DFT results

YAl₃N₄ (C2/m), Cd_Al (6-fold site), on 1 of 12 sublattice sites | PET-OMat-S (machine-learned potential) | substitution energy 4.3 eV
Sc₄Ir₇Si₆ (Im3̄m), V_Ir⁰ (6-fold site), supercell of 34 atoms | LAK | density of states within about 0.4 eV of the Fermi level 0.434 states/eV per atom
TaWSe4, neutral W vacancy in a sheet, 36-atom cell | r²SCAN | density of states within about 0.4 eV of the Fermi level 0.450 states/eV per atom
InGaAsSb (R3m) | LDA | volume 28 Å³/atom
calcium monosilicide, film with its surfaces parallel to the (001) planes, roughly 8 Å in thickness, outermost Ca sites occupied by Ba | GGA-PBE | density of states within about 0.2 eV of the Fermi level 0.513 states/eV per atom
B1 silver(I) bromide, Agᵢ⁰, supercell of 32 atoms | GGA-PBE | computed widest gap near the Fermi level 0.403 eV | computed gap between filled and empty levels 0.000 eV [measured: undoped AgBr (Fm-3m): band gap = 2.5 eV (powder, UV-vis diffuse reflectance)]
WMoO6 (Pm) | vdW-DF-C09 | volume 12 Å³/atom
BaLiTeF (P4/nmm), (1 0 0) facet, 4.5 Å slab | GGA-PBE | ionization potential 4.8 eV
InSbSeTe2 (R3m), sheet, 2 layers | r2SCAN+D3(BJ) | cleavage energy 0.4 J/m2
Ba₂SrCdFe₂O₆ (C2/m) | SevenNet-l3i5 (machine-learned potential) | shear modulus (Hill average) 44.95 GPa | Young's modulus (Hill average) 113.0 GPa | highest zone-centre vibration of the computed cell 463.2 cm⁻¹ | energy of mixing from Sr3CdFe2O6 and Ba3CdFe2O6 in the C2/m structure 5.905 meV/atom | Poisson's ratio (Hill average) 0.258 | longitudinal speed of sound in a polycrystal 4.860 km/s
zirconium titanate (C2/m), (1 1 0) facet, 11.0 Å slab | r²SCAN | computed band gap 3.7 eV [measured: bulk ZrTiO4 (alloy, Pbcn): band gap = 3.65 eV (diffuse reflectance at room temperature)]
corundum-type indium sesquioxide, (0001) facet, 4.9 Å slab | revPBE | ionization potential 5.3 eV [measured: In2O3 (Ia-3): ionisation energy = 8.15 eV]
WMo3Se2Te6 (P3m1), V substituting for Mo (site 1 of 3), 1 in 9 | r2SCAN+rVV10 | substitution energy -0.2 eV
SrMg₂CS (P3m1), Sᵢ⁰, supercell of 30 atoms | GGA-PBEsol | largest shift of a host atom 0.609 Å
LaSbTe (P4/nmm), Bi substituting for Sb, 1 in 8 | GGA-PBE | lattice constant a 4.434 Å | lattice constant c 9.680 Å | mean distance from the doped site to its 8 nearest neighbours 3.339 Å | change in volume per atom 0.610 %
WMoSi4 (Cmme), (110) surface, 7.8 Å film | WC | work function 4.7 eV
Nb₂W₂Mo (C2/m), (1 0 0) facet, 6.5 Å slab | LDA | work function 3.8 eV
As2Se3 (C2/m), sheet, 1 layer | HSE06@PBE | computed band gap 1.3 eV [measured: bulk As2Se3 (amorphous): optical gap = 1.7 eV (optical absorption edge)]
Al₃InAsSb₃ (R3m), (112̄0) facet, 17.3 Å slab | rev-vdW-DF2 | computed smallest direct gap 0.474 eV
Zr₂TaC₂N (I4/mmm), (0 0 1) facet, 6.8 Å slab | PET-MAD-S 1.6 (machine-learned potential) | surface energy 1.9 J/m2
W₂MoSi₆ (Fmmm), (1 1 0) facet, 3.9 Å slab | GGA-PBE (remark: doubtful: it includes the strain energy of another functional's geometry) | surface energy 2.6 J/m2
WAsBr (P6₃mc) | r2SCAN+D3(BJ) | formation energy -0.1 eV/atom
manganese thiochromite (I4₁/amd), Cr_Mn⁰, supercell of 28 atoms | LDA (remark: doubtful: the moment doesn't fit the electron count, so bands are partly filled on this k-mesh) | net spin moment of the cell 36.46 μB | largest spin moment on one atom 3.404 μB
tungstenite (tungsten disulphide) (P6₃/mmc), isolated sheet, 3-layer slab | LDA (VWN) | electron effective mass 0.58 m_e